Simulation summary

We ran PET-OMAD-S (machine-learned potential) on GeSi3 (P3m1) and found that its compression modulus is 82 GPa.

We ran EAM (force field) on fluorite-type PtAl2 (Fm-3m) (+1.6% biaxial strain in the (110) plane) and found that its strain energy per atom is -2.733 meV/atom and its mean in-plane stress σ_∥ (positive = tensile) is -1.698 GPa.

We ran DFT-PBEsol on Ni2Si (#139) and found that its C13 is 171.4 GPa, its C33 is 206.5 GPa, its C44 is 78.11 GPa, its Poisson's ratio (Voigt–Reuss–Hill average) is 0.378, its longitudinal wave velocity of the polycrystalline aggregate is 6.137 km/s and its speed of sound (shear waves, polycrystal) is 2.716 km/s.

We ran r2SCAN+rVV10 on LaB6 (Pm-3m) (remark: doubtful: it includes the strain energy of another functional's geometry) and found that its enthalpy of formation is -0.63 eV/atom. Experiment gives it a formation enthalpy of -0.5928 eV/atom (298 K, solution calorimetry in Pt).

We ran DFT-PBE on Ir6VNb (#225) and found that its cell volume per atom is 14.6 A^3/atom.

When rock-salt HfC (Fm-3m) is calculated with PW91, the D(E) averaged from about 0.2 eV below to about 0.2 eV above E_F is 0.142 states/eV per atom.

We ran GFN1-xTB (tight binding) on zinc-blende SiC (uniaxial [001] strain of +1%) and found that its average electron effective mass is 0.43 m0. As measured, unstrained SiC (3C, F-43m) has an electron mass of 0.32 m_e (conductivity).

When cubic Laves phase Ir2Sr is calculated with DFT (LDA), the D(E) averaged from about 0.2 eV below to about 0.2 eV above E_F is 0.981 states/eV per atom.

We ran WC on rock-salt ZrN (#225) (biaxial ε_∥ = -2.25%, (001) plane) (remark: without LO-TO splitting) and found that its highest Γ-point phonon frequency is 568 cm⁻¹.

We ran DFT-PBEsol on CaCAs2 (#166) (remark: doubtful) and found that its one-third of the trace of the high-frequency dielectric tensor is 11.28 and its directionally averaged long-wavelength refractive index is 3.358.

When wurtzite InN (#186) (at 1.5 GPa) is calculated with PET-OMAD-S (machine-learned potential), the C44 is 42.87 GPa, the Poisson's ratio (Voigt–Reuss–Hill average) is 0.342, the longitudinal wave velocity of the polycrystalline aggregate is 5.380 km/s, the speed of sound (shear waves, polycrystal) is 2.636 km/s and the θ_D^el is 354.7 K. Experimentally, InN (P63mc) has a C44 of 55 GPa (film, grazing-incidence inelastic x-ray scattering). Experimentally, InN (P63mc) at ambient pressure has a Debye temperature of 660 K (calorimetric, fit over narrow temperature range, heat capacity Debye fit).

We ran DFT-PBEsol on rock-salt PbTe (Fm-3m) (remark: without LO-TO splitting) and found that its highest Γ-point phonon frequency is 45 cm⁻¹. Measurements on it find a highest zone-centre phonon of 31.7 cm⁻¹ (a transverse optical mode, at 300 K).

We ran PET-OMAD-S (machine-learned potential) on antifluorite SnMg2 (lattice fixed to that of Mg2Pb) (remark: without LO-TO splitting) and found that its highest Γ-point phonon frequency is 197 cm⁻¹. In the lab, unstrained SnMg2 (antifluorite, Fm-3m) shows a highest zone-centre phonon of 221 cm⁻¹ (ceramic, 300 K, Raman spectroscopy).

We ran DFT-PBEsol on Ir3Ni (#123) and found that its directionally averaged resistivity–mean free path product is 4.848 10⁻¹⁶ Ω m², its basal-plane ρλ is 4.532 10⁻¹⁶ Ω m², its out-of-plane (c-axis) ρλ product is 5.637 10⁻¹⁶ Ω m², its Poisson's ratio (Voigt–Reuss–Hill average) is 0.260, its longitudinal wave velocity of the polycrystalline aggregate is 5.482 km/s and its speed of sound (shear waves, polycrystal) is 3.123 km/s.

When wurtzite ZnTe (#186) (biaxial ε_∥ = -1.2%, (0001) plane) is calculated with Stillinger-Weber (force field), the cell volume per atom is 28.0 A^3/atom. As measured, unstrained ZnTe (P63mc) has a volume of 27.59 Å³/atom (diffraction).

We ran DFT-PBEsol on VWN (#160) and found that its electron-phonon resistivity at 300 K is 26.9 μΩ-cm.

When Cu (#225) (biaxial ε_∥ = +0.75%, (001) plane) is calculated with DFT-PBE, the cell volume per atom is 12.0 A^3/atom. Experiment gives unstrained Cu (Fm-3m) a volume of 11.58 Å³/atom (diffraction).

We ran DFT-PBEsol on zinc-blende BeSe (uniaxial [110] strain of -2.4%) and found that its cell volume per atom is 16.6 A^3/atom.

When LiI (#225) is calculated with HSE06@PBE, the computed minimum direct energy gap is 5.458 eV. In the lab, LiI (Fm-3m) shows a band gap of 6.4 eV.

We ran DFT-r2SCAN on Ti2HfC3 (#139) and found that its basal-plane ρλ is 30.87 10⁻¹⁶ Ω m², its out-of-plane (c-axis) ρλ product is 25.04 10⁻¹⁶ Ω m², its Poisson's ratio (Voigt–Reuss–Hill average) is 0.200, its longitudinal wave velocity of the polycrystalline aggregate is 8.001 km/s, its speed of sound (shear waves, polycrystal) is 4.902 km/s and its θ_D^el is 724.3 K.

When NaTl-type LiZn (Fd-3m) is calculated with DFT-PBEsol, the C44 is 52.23 GPa, the Poisson's ratio (Voigt–Reuss–Hill average) is 0.241, the longitudinal wave velocity of the polycrystalline aggregate is 4.534 km/s, the speed of sound (shear waves, polycrystal) is 2.649 km/s and the θ_D^el is 363.6 K.

We ran DFT-PBEsol on β-Mg3As2 (remark: without LO-TO splitting) and found that its highest Γ-point phonon frequency is 285 cm⁻¹.

We ran DFT-r2SCAN on BAlP2 (#160) and found that its computed energy band gap is 0.86 eV.

When rock-salt CaTe (Fm-3m) is calculated with DFT-r2SCAN, the average electron effective mass is 0.37 m0.

We ran DFT-PBEsol on ScS (#194) and found that its D(E) averaged from about 0.2 eV below to about 0.2 eV above E_F is 0.612 states/eV per atom, its Fermi-surface average of v_F is 3.740 10⁵ m/s, its arithmetic mean of the Voigt and Reuss shear moduli is 68.26 GPa, its Hill Young's modulus E_H is 169.4 GPa, its C11 is 171.6 GPa and its C12 is 54.81 GPa.

When alpha-InCuSe2 is calculated with PET-OMAD-S (machine-learned potential), the C44 is 29.88 GPa, the Poisson's ratio (Voigt–Reuss–Hill average) is 0.350, the longitudinal wave velocity of the polycrystalline aggregate is 3.871 km/s, the speed of sound (shear waves, polycrystal) is 1.857 km/s and the θ_D^el is 215.2 K. In experiments on it, the Poisson's ratio is 0.35 (polycrystal, 295 K, from pulse-echo speeds of sound), the longitudinal speed of sound is 4.143 km/s (polycrystal, 295 K, ultrasonic pulse-echo), the transverse speed of sound is 1.982 km/s (polycrystal, 295 K, ultrasonic pulse-echo) and the Debye temperature is 221.9 K (chalcopyrite).

When ordered InP0.5Sb0.5 (#166) is calculated with DFT-r2SCAN, the enthalpy of formation is -0.06 eV/atom.

When antifluorite Mg2Si is calculated with DFT-PBEsol, the arithmetic mean of the Voigt and Reuss shear moduli is 46.30 GPa, the Hill Young's modulus E_H is 109.1 GPa, the C11 is 119.2 GPa, the C12 is 25.27 GPa, the C44 is 45.87 GPa and the Poisson's ratio (Voigt–Reuss–Hill average) is 0.178. In the lab, Mg2Si (Fm-3m) shows a shear modulus of 47.6 GPa (single crystal, isotropic average of measured single-crystal elastic constants), a Young's modulus of 120 GPa (antifluorite), a C11 of 121 GPa, a C12 of 22 GPa, a C44 of 46.4 GPa (300 K) and a Poisson's ratio of 0.18.

When W3Ta (#65) is calculated with DFT (LDA), the cell volume per atom is 15.7 A^3/atom.

We ran revPBE on zinc-blende BP (#216) (strained +2.25% in shear between [110] and [001]) (remark: doubtful) and found that its average electron effective mass is 0.32 m0. Experimentally, unstrained BP (zincblende, F-43m) has an electron mass of 0.67 m_e (300 K).

We ran DFT-PBEsol on zinc-blende ZnS (#216) (uniaxial [111] strain of -0.8%) (remark: without LO-TO splitting) and found that its highest Γ-point phonon frequency is 285 cm⁻¹. Experimentally, unstrained ZnS (F-43m) has a highest zone-centre phonon of 276.9 cm⁻¹ (inelastic neutron scattering at room temperature).

When GaYN2 (#156) (biaxial ε_∥ = -2.25%, (11-20) plane) is calculated with mBJ, the average electron effective mass is 0.23 m0.